DFT results

SrSnNbTiO6 [F-43m], +0.75% biaxial strain in the (001) plane
functional: WC
calculated energy band gap: 0.0 eV

HCoO2 [No. 63]
functional: DFT (LDA)
calculated energy band gap: 0.0 eV

NbMo3N4 [No. 12], (010) in-plane biaxial strain of +1%, no out-of-plane cell relaxation
functional: DFT-PBE
calculated energy band gap: 0.0 eV

LiNa2CuSe2 [No. 187], biaxially strained by +0.5% in the (0001) plane
functional: DFT-PBEsol
calculated energy band gap: 0.3 eV

SnSi2O6 [No. 21], using the GeSi2O6 cell parameters
functional: DFT-PBEsol
remark: doubtful
calculated energy band gap: 3.3 eV

CdVAsO6 [No. 2]
functional: PBEsol0
calculated energy band gap: 3.5 eV

HfGe3O8 [No. 47]
functional: hybrid DFT (HSE06)
calculated energy band gap: 2.8 eV

TiW4Ru5 [No. 123], biaxially strained by +0.8% in the (001) plane
functional: DFT (LDA)
calculated energy band gap: 0.0 eV

halite (NaCl)
functional: DFT-PBEsol
calculated energy band gap: 5.0 eV
experiment: band gap = 8.5 eV (rock-salt, approximate)

AuCu3Sn4 [P2/m], +1.5% biaxial strain in the (001) plane
functional: PW91
calculated energy band gap: 0.0 eV

HfTa4C5 [No. 12], +1.5% shear deformation between [010] and [001]
functional: DFT-PBEsol
calculated energy band gap: 0.0 eV

ordered Hg0.5Zn0.5S [No. 186]
functional: HSE06@PBE
calculated energy band gap: 1.4 eV

HAlO2 [No. 205], uniaxial strain ∥ [001]: +1.6%
functional: HSE06@PBE
calculated energy band gap: 7.3 eV

rutile-type SiO2, ε = +2.4% along [110], all other strain components zero
functional: GW (G₀W₀@PBE)
calculated energy band gap: 7.4 eV
experiment: unstrained SiO2 (P42/mnm): optical gap = 8.75 eV (single crystal, 290 K, optical absorption threshold)

MoCrSb4 [P2/m]
functional: DFT (LDA)
calculated energy band gap: 0.0 eV

Li8PtO6 [No. 148], pressurized to 10 GPa
functional: DFT-PBEsol
calculated energy band gap: 2.4 eV

ZrTi2N3 [No. 139], biaxially strained by +2% in the (001) plane
functional: DFT (LDA)
calculated energy band gap: 0.0 eV

Cu2AsBr [R3m]
functional: r2SCAN+rVV10
calculated energy band gap: 0.0 eV

CdSb [No. 61], biaxially strained by -3% in the (010) plane
functional: DFT-PBE
calculated energy band gap: 0.0 eV
experiment: unstrained CdSb (Pbca): band gap = 0.46 eV

trigonal Se [No. 154]
functional: hybrid DFT (HSE06)
calculated energy band gap: 1.1 eV
experiment: band gap = 1.8 eV (298 K)

ordered In0.5Sc0.5N [No. 156], biaxially strained by +2% in the (0001) plane
functional: GW (G₀W₀@PBE)
calculated energy band gap: 1.9 eV

Nb4Co7Cu [No. 10], uniaxial strain ∥ [001]: +1%
functional: DFT-PBEsol
calculated energy band gap: 0.0 eV

LiNO3 [R-3c]
functional: PBE+D3(BJ)
calculated energy band gap: 3.0 eV

CaSrZrSnO6 [F-43m]
functional: HSE06@PBE
calculated energy band gap: 5.6 eV

SnF2 [P41212], started as P212121
functional: DFT-PBE
calculated energy band gap: 3.3 eV

ordered Ge0.5Si0.5O2 [No. 109]
functional: revPBE+D3(BJ)
calculated energy band gap: 3.2 eV

InS [No. 160]
functional: PBE+D3(BJ)
calculated energy band gap: 0.8 eV
experiment: InS (orthorhombic, Pnnm): band gap = 1.9 eV

KH [Fm-3m]
functional: GW (G₀W₀@LDA)
calculated energy band gap: 5.9 eV

alpha-Li2O, biaxially strained by +1.2% in the (001) plane
functional: PBE0@PBE
calculated energy band gap: 7.2 eV
experiment: unstrained Li2O (Fm-3m): band gap = 8.0 eV

CsRbSiBrI5 [No. 44], biaxially strained by +1.6% in the (001) plane
functional: DFT-PBE
calculated energy band gap: 0.4 eV

K2CuSbCl6 [No. 225], using the K2CuSbBr6 cell parameters
functional: DFT-PBE
calculated energy band gap: 0.7 eV

K3SI [No. 146]
functional: PBE+D3(BJ)
calculated energy band gap: 1.8 eV